Comparing methods with experiment: formation energy

RuO2 (P42/mnm)
- calculated, LDA: -1.507 eV/atom
- calculated, r²SCAN: -1.193 eV/atom
- calculated, GGA-PBE: -1.025 eV/atom
- measured: -305 kJ/mol, or -1.054 eV/atom (formation enthalpy)

B2 ScPt (Pm-3m)
- calculated, HSE: -1.343 eV/atom
- calculated, GGA-PBE: -1.217 eV/atom
- calculated, LDA: -1.24 eV/atom
- measured: -209.6 kJ/mol, or -1.086 eV/atom (formation enthalpy)

HgO (Pnma)
- calculated, GGA-PBE: -0.316 eV/atom
- calculated, HSE: -0.284 eV/atom
- measured: -90.79 kJ/mol, or -0.4705 eV/atom (formation enthalpy, 298 K)
- measured: -90.83 kJ/mol, or -0.4707 eV/atom (formation enthalpy, yellow, orthorhombic, 298 K)
- measured: -90.8 kJ/mol, or -0.471 eV/atom (formation enthalpy, red, 298.15 K)

wurtzite NH4F
- calculated, rev-vdW-DF2: -0.906 eV/atom
- calculated, HSE: -0.952 eV/atom
- calculated, GGA-PBE: -0.923 eV/atom
- measured: -464 kJ/mol, or -0.802 eV/atom (formation enthalpy, solid, 298 K)
- measured: -463.96 kJ/mol, or -0.80144 eV/atom (formation enthalpy, solid, 298 K)
- measured: -464 kJ/mol, or -0.8015 eV/atom (formation enthalpy, solid, 298 K)
- measured: -467 kJ/mol, or -0.807 eV/atom (formation enthalpy, solid, 298 K)